Compound; Space group; System; measured; Theory; Result
AlTi₂C MAX phase; P6₃/mmc, #194; +4.5% biaxial strain in (10-10), no Poisson relaxation; unstrained AlTi2C (MAX phase, P63/mmc): band gap = 0 eV (a metal, no gap); HSE03; calculated band gap 0.00 eV
Al₂In₃P₄As; Imm2, #44; -; -; mBEEF; calculated band gap 1.72 eV
TaLa₂MgO₆; R-3, #148; (11-20) biaxial strain, ε = -1%; -; r2SCAN meta-GGA; volume 12.5 Å³ per atom
PdPt₃Ge₄; Pm, #6; at the lattice parameters of Pt₃NiGe₄; -; OFR2; density of states within about 0.2 eV of the Fermi level 0.254 states/eV per atom
alpha′-Ga₂S₃; Cc, #9; sheared by +3.38% between the [001] and [010] axes; -; GGA-PBEsol; "hole mass (harmonic mean over directions) 0.655 m_e; energy relative to the unstrained cell 1.948 meV/atom; shear stress 0.853 GPa"
HgCaGe; P6₃/mmc, #194; -; -; r2SCAN meta-GGA; density of states within about 0.2 eV of the Fermi level 0.128 states/eV per atom
Zr₃HfS₃Se₅; Cm, #8; pressure: 2 GPa; -; EV93; calculated smallest direct gap 0.597 eV
AgLi₃I₄; Pmm2, #25; -; -; HSE06 hybrid DFT; energy relative to the I-42m order 0.395 meV/atom
VNi₂AgS₄; P-42m, #111; -; -; MACE-MPA-0 (machine-learned potential); formation energy -0.52 eV per atom
AgCsO₂; Pmmm, #47; -; -; LDA (VWN); calculated smallest direct gap 1.052 eV
MoVPtTe₆; Cm, #8; -; -; rev-vdW-DF2; volume 25.0 Å³ per atom
OsTaTi₂; P4/mmm, #123; -; -; RPA@r2SCAN; formation energy -0.30 eV per atom
SnMo₂C; R3m, #160; -; -; PBEsol+DMFT; "largest lasting moment of a d shell in the paramagnet 0.130 μB; largest instantaneous moment of a d shell 1.755 μB; mass enhancement of the quasiparticles 1.111"
SrTiPb2O6; F-43m; -; -; r2SCAN meta-GGA; volume 13.6 Å³ per atom
anti-La2O3-type Mg₃N₂; -; (11-20) biaxial strain, ε = +3%; unstrained Mg3N2 (Ia-3): band gap = 2.8 eV; r2SCANh; calculated smallest direct gap 2.702 eV
AlCuCo₂; P4/mmm, #123; -; -; GGA-PBEsol; "density 7.858 g/cm³; mean distance to the nearest neighbour 2.428 Å; lattice constant a 3.938 Å; lattice constant c 2.840 Å; mean distance from the Co site to its 8 nearest neighbours 2.428 Å"
Zn₂PdAgTi₈; I4/mmm, #139; [001] axis strained uniaxially by -0.5%; -; HISS; density of states within about 0.4 eV of the Fermi level 0.385 states/eV per atom
Ga₂BiAg₃Se₆; I-4, #82; -; -; HSE06 hybrid DFT; calculated smallest direct gap 1.805 eV
CuPd₇; I4/mmm, #139; -; -; optB88-vdW; calculated band gap 0.00 eV
Ru₅Ir; Cmmm, #65; (001) biaxial strain, ε = -1%; -; r2SCAN meta-GGA; "density of states within about 0.2 eV of the Fermi level 0.952 states/eV per atom; energy relative to the unstrained cell 5.492 meV/atom; mean in-plane stress, positive in tension -6.129 GPa"
IrTi; Pm-3m, #221; pressure: 8 GPa; IrTi (P4/mmm) at ambient pressure: volume = 14.74 Å³/atom (diffraction); GGA-PBEsol; volume 14.2 Å³ per atom
Ba₃SiAlSn₂; Imm2, #44; -; -; GGA-PBEsol; lowest optical phonon at the zone centre (negative if imaginary) 44.31 cm⁻¹
TiOBr; Pmmn; -; bulk modulus = 33.7 GPa (orthorhombic layered oxyhalide, ambient-pressure phase, 300 K, synchrotron x-ray powder diffraction); r2SCAN+rVV10; bulk modulus 43 GPa
NbSi₅C₆; P-4m2, #115; -; -; r2SCAN meta-GGA; "density of states within about 0.4 eV of the Fermi level 0.244 states/eV per atom; shear modulus (Hill average) 128.0 GPa; Young's modulus (Hill average) 320.9 GPa; elastic constant C11 459.9 GPa; elastic constant C12 34.79 GPa; elastic constant C13 147.6 GPa"